Er2Mn6As5 (I4/mmm) by GGA-PBE => V/N 16.3 Å³ per atom
NbWO4 (P2_1/c), under an applied pressure of 4 GPa by GGA-PBE => V/N 10.6 Å³ per atom
NbMo3S8 (Pmm2), uniaxially strained by +4.5% along [001], zero transverse strain by PBE+D3(BJ) => mean density of states in a window of roughly ±0.4 eV centred on E_F 0.234 states/eV per atom, strain energy E_s 21.45 meV atom⁻¹, uniaxial stress σ (positive in tension) 8.658 GPa
ilmenite-type MgGeO3 (R-3) by rigid-ion Morse (force field) (remark: without LO-TO splitting) => ω_max(Γ) 864 cm^-1; vs measured: highest zone-centre phonon 722 cm⁻¹ (powder, Raman and infrared spectroscopy)